- 211 MAX phase AlCTa2: PBE+D3 compression modulus 208 GPa; vs lab value: bulk modulus = 251 GPa (by compression in a diamond-anvil cell)
- CsCl-type AgMg: revPBE cell volume per atom 19.1 Å³/atom; vs lab value: volume = 18.00 Å³/atom (diffraction)
- IrSn2 (Fm-3m): AM05 cell parameter a 6.336 Å; vs lab value: a = 6.338 Å (fluorite type)
- AsCu4KS4 (P21), structure from r2SCAN relaxation: HSE06 with spin-orbit coupling computed minimum direct band gap 2.27 eV
- orpiment (As2S3): LDA cell volume per atom 20.7 Å³/atom; vs lab value: volume = 23.38 Å³/atom (diffraction)
- B3Ba5FO9 (Pnma): PBEsol E_form -2.97 eV per atom
- spinel CuRh2S4 (Fd-3m): r²SCAN net spin moment 0.00 μB/atom
- orthorhombic LaFeO3 (Pnma): r2SCANh (remark: in its own antiferromagnetic order) net spin moment 0.00 μB/atom; vs lab value: saturation moment per atom = 0.0088 μB (orthorhombic perovskite, single crystal, in a saturating field, weak ferromagnetic moment of canted antiferromagnet, bulk)
- ZrPt (Cmcm): BEEF-vdW cell volume per atom 19.5 Å³/atom; vs lab value: ZrPt (Pm-3m): volume = 18.13 Å³/atom (diffraction)
- rhombohedral AlO3Pr: r2SCAN0 ε_inf 3.93
- Fe3P (I-4): OFR2 net spin moment 1.47 μB/atom; vs lab value: saturation moment per atom = 1.381 μB (magnetization extrapolated to infinite field and 0 K)
- CdEuGeSe4 (Ama2): r²SCAN cell volume per atom 27.4 Å³/atom